Computed values

Task: estimate the RPBE//r²SCAN+rVV10 result for the etch step (*Si)2(*SiF)Si• + SF6(g) → (*Si)2(*SiF)SiF + SF5(g) (the dangling bond taking F from SF6) on (2×1) Si(100) with F on every dimer atom, one each (in-plane supercell area: 1.18 nm2) (remark: r2SCAN+rVV10 missed its lab check on barriers; its electronic state is in doubt; semilocal DFT tends to lower or remove radicals' barriers).
Answer: reverse activation energy from the adsorbed products 1.72 eV

Task: estimate the hybrid DFT (HSE06) result for an adatom of O on free-standing monolayer WS2 (2H) under 2% biaxial compression (remark: such sites, shapes and spins missed their lab check).
Answer: net spin polarization N_↑ − N_↓ in the 0 charge state 0.0 Bohr magnetons, shortest O–S bond length, charge state 0 1.47 Å, Δz of O above the outermost atomic plane (q = 0) 1.37 Å, q$_{Bader}$(O), charge state 0 -1.26 e, net spin polarization N_↑ − N_↓ in the -1 charge state 1 Bohr magnetons and shortest O–S bond length, charge state -1 1.48 Å

Q: What does hybrid DFT (HSE06) give for Zr3Cu4Si2 (P-62m) (r2SCAN structure)?
A: The G/A (ballistic) across (0001) is 0.235 ×10¹⁵ S/m², the G/A (ballistic) across (10$\bar{1}$0) is 0.227 ×10¹⁵ S/m², the G/A (ballistic) across (11$\bar{2}$0) is 0.226 ×10¹⁵ S/m² and the G/A (ballistic) across (10$\bar{1}$1) is 0.248 ×10¹⁵ S/m².

Q: What does RPBE on rescaled r²SCAN geometries give for the substitutional-interstitial Zr-N pair (Zr on the Cu site) in Cu (No. 225) (supercell size: 108 sites) (remark: not checked against measurements)?
A: The binding energy E$_b$ in the most energetically favorable arrangement identified (positive values indicate attraction) is 1.177 eV.

Q: What does RPBE give for Cu$_2$HfIn (No. 225)?
A: The length of lattice vector a is 6.478 Å.
Experimentally, it has a = 6.351 Å (single crystal, single-crystal X-ray diffraction).

Task: estimate the DFT (r2SCAN) result for the Σ3 (111)[1-10] symmetric tilt grain boundary in rock-salt TiC.
Answer: minimum C-C internuclear distance 2.54 Å, nearest-neighbour C–Ti spacing (minimum) 2.15 Å and minimum Ti-Ti internuclear distance 3.05 Å

Q: What does PBEsol on HSE06 geometries give for a Tc substitutional on Si (Tc$_\text{Si}$) in α-quartz SiO$_2$ (No. 154) (charge +2, spin 1/2, about C2 symmetry, nucleus: O with 2 Si at 1.58 to 1.62 Å, 3.91 Å from the atom with the most spin, mean of 2 alike)?
A: The isotropic ¹⁷O hyperfine constant A$_{iso}$ is -0.46 MHz, the ¹⁷O dipolar hyperfine coupling T (A∥ = a$_{iso}$ + 2T) is -0.67 MHz, the eQV_zz/h at the ¹⁷O nucleus is -5.19 MHz and the spin-up minus spin-down electron count in the atom's Voronoi cell is 0.002 electrons.

Q: What does DFT (LDA) give for wurtzite-structure AlN with 25% of its cation sites occupied by Sc ((0001) film, ε$_{xx}$ = ε$_{yy}$ = -3%, single SQS cell (Al$_{36}$Sc$_{12}$N$_{48}$)) (remark: not checked against measurements)?
A: The piezoelectrically stiffened longitudinal sound velocity along the c axis is 9.80 km s⁻¹.

Q: What does r²SCAN on r²SCAN+rVV10 geometries give for a polar o-phase (Pca21) HfO$_2$ (001) film with 6 layers of metal ions and vacuum on both sides (polar axis c, with 1 × (O²⁻ added on the positive face and O²⁻ taken off on the negative face) per 26 Å² cell, faces named by its polarization as cut) (remark: not checked against measurements; the film left that phase as it relaxed, and what it became depends on the search; rough, as the bare film leaves this phase)?
A: The reaction energy ΔE$_r$ for placing charges on the bare slab's two surfaces (per pair, exothermic if negative) is -0.001 eV.

Task: estimate the DFT (r2SCAN) result for an O atom (bonded to 1 Ga and 2 Zn; 2.78 Å from the defect) at interstitial H (charge -1; as H on metal; nearest metals Ga at 1.6 Å, Ga at 2.0 Å, In at 2.6 Å, Zn at 3.5 Å and Zn at 3.5 Å) in amorphous InGaZnO4 (cooled at 270 K/ps) (remark: such values missed their lab check; a learned potential made the glass; usually not the lowest form at this charge).
Answer: oxygen-17 quadrupolar coupling C_Q 5.25 MHz and EFG asymmetry parameter η 0.73

Q: What does DFT-PBEsol give for monoclinic (P21/c) Hf$_{0.5}$Zr$_{0.5}$O$_2$ with Gd on 6.25% and Ce on 3.12% of cation sites and compensating vacancies on 1.56% of O sites (zero stress, one Zr$_{15}$Hf$_{14}$Gd$_2$CeO$_{63}$ special quasirandom structure (SQS)) (remark: not checked against measurements)?
A: The mean electronic dielectric constant is 5.13.

Q: What does DFT (LDA) give for wurtzite-structure AlN with 16.7% of its cation sites occupied by Lu (zero stress, one Al$_{40}$Lu$_8$N$_{48}$ special quasirandom structure (SQS))?
A: The static dielectric constant in the c-plane, strain-clamped is 8.92 and the static k value along c at fixed strain is 11.11.

Task: estimate the DFT (r2SCAN) result for wurtzite-structure Al$_{0.83}$Sc$_{0.17}$N with 12.5% of its cation sites occupied by Lu (0 GPa, Al$_{34}$Sc$_8$Lu$_6$N$_{48}$ quasirandom supercell, single configuration, one polar domain) (remark: not checked against measurements).
Answer: e$_{33}$ 2.22 C/m², e$_{31}$ -0.71 C/m², e$_{15}$ -0.25 C/m² and e31,f piezoelectric coefficient of a substrate-clamped film -1.93 C/m²

Task: estimate the HISS result for the self-trapped-hole peroxide state (q = +2) in a-In-Ga-Zn-O with In:Ga:Zn = 1:1:4 (within a few Å of an O site at the valence band maximum, originally coordinated to four Zn atoms at 1.90, 2.00, 2.04 and 2.05 Å) (remark: a learned potential made the glass; not checked against measurements, and a related check on crystals missed; one site in one model; includes a lasting rearrangement of the glass).
Answer: trap depth E$_c$ − E$_t$ (2+/0) 2.05 eV and trap level E$_t$ − E$_v$ (2+/0) 1.22 eV

Q: What does BEEF-vdW on rescaled rev-vdW-DF2 geometries give for Al substituting for one Si atom at a depth of 0.6 Å in Si-terminated C54 TiSi$_2$(111) (a < b < c setting) (remark: the same calculation in rev-vdW-DF2 missed its lab check on pure metals; the clean surface is partly reconstructed)?
A: The substitution energy E$_{sub}$ (Al on the Si site, elemental solid reference states) is 0.40 eV and the segregation energy relative to the equivalent site 4.4 Å below the surface (negative if this site is favored) is 0.10 eV.

Q: What does HSE06//r²SCAN+rVV10 give for the reaction OH(surface) + HF(g) → F(surface) + H2O(g) on hydroxylated wurtzite ZnO(0001) bearing 5.6 μ-OH per nm², after F replaced 1.8 OH per nm² (in-plane supercell area: 1.08 nm2) (remark: not checked against measurements; the polar slab has an unscreened field)?
A: The mean ΔE$_{rxn}$ from zero up to this coverage is -0.52 eV and the mean reaction energy between 0.9 nm⁻² and this coverage is -0.59 eV.

Task: estimate the DFT-PBEsol result for tetragonal (P42/nmc) Hf0.5Zr0.5O2 with Ge on 18.8% of the cation sites (stress-free, one quasi-random Hf13Zr13Ge6O64 cell) (remark: the same calculation in r2SCAN+rVV10 missed its lab check; the tetragonal cell is distorted, and is tetragonal only on average).
Answer: mean static dielectric constant at fixed strain 29.5, smallest principal component of the clamped static dielectric tensor 18.0, intermediate principal low-frequency dielectric constant at constant strain, ionic plus electronic 29.2 and maximum principal static dielectric constant, strain-clamped 41.4

Task: estimate the ωB97X-D3(BJ) result for the reactant complex of the gas-phase protolysis AlH(CH3)2 + HCOOH → AlH(HCOO)(CH3) + CH4 (singlet).
Answer: S − S(separated reactants) at 298 K and 1 bar -171.1 J/(mol K) and Hirshfeld fragment charge (first reactant) -0.22 e

Q: What does DFT (r2SCAN) give for an O atom (bonded to 3 In and 1 Zn at 2.08 to 2.35 Å) in amorphous In-Ga-Zn-O (In:Ga:Zn = 5:1:6) (quenched structure 1, no defects) (remark: such values missed their lab check; a learned potential made the glass)?
A: The oxygen-17 quadrupolar coupling C_Q is 3.44 MHz and the EFG asymmetry parameter η is 0.86.

Q: What does optB88-vdW//rev-vdW-DF2 give for the elementary step CH$_3$CH$_2$CH* + * → CH$_3$CH$_2$C* + H* on Al$_3$Ta(110) with Al termination (remark: not checked against measurements)?
A: The reaction energy with each species adsorbed separately is 0.56 eV.

Task: estimate the rev-vdW-DF2 result for adsorbed O$_2$ on Si-terminated NiSi$_2$(111) (remark: some starts fell apart, so it may be short-lived).
Answer: adsorption-induced change in zero-point energy 0.02 eV, total net Bader charge summed over the adsorbate atoms -1.62 e, adsorption-induced work function change at a coverage of one adsorbate per 1.15 nm² 0.68 eV and highest adsorbate normal-mode frequency (harmonic approximation) 750 cm-1

Task: estimate the ωB97X-D3(BJ) result for gaseous NiCp(allyl)⁺ (doublet, rearranged, cation of: (allyl)(cyclopentadienyl)nickel).
Answer: minimum internuclear distance r$_{min}$(Ni–C) 2.126 Å

Task: estimate the detailed balance with unit sticking on RPBE//rev-vdW-DF2 result for adsorbed PF$_3$ on Si-terminated Mo$_3$Si(110) (remark: the same calculation in rev-vdW-DF2 missed its lab check on binding energies).
Answer: log10 k$_{des}$ (s⁻¹) at 200 °C 8.3, log10 k$_{des}$ (s⁻¹) at 300 °C 9.7 and log10 k$_{des}$ (s⁻¹) at 400 °C 10.6

Q: What does transition-state theory on ωB97M-V//r²SCAN+rVV10 give for the reaction O-H* + HfCl4 → O-HfCl3* + HCl at a full inhibitor layer of butylphosphonic acid (bound by BuPO3H2 + OH* → PC4H10O3* + H2O; 4.5 per nm²) on hydroxylated monoclinic ZrO2(-111), with 4.5 bridging OH per nm² (1.33 nm² cell, gas at 10 Pa) (remark: not checked against measurements; from a constrained structure, not a true saddle; the reference layer relaxed to a lower form; with estimated vibrations)?
A: The log10 k$_{fwd}$ (k$_{fwd}$ in s⁻¹, adsorbed reactant) at 250 °C is -34.2.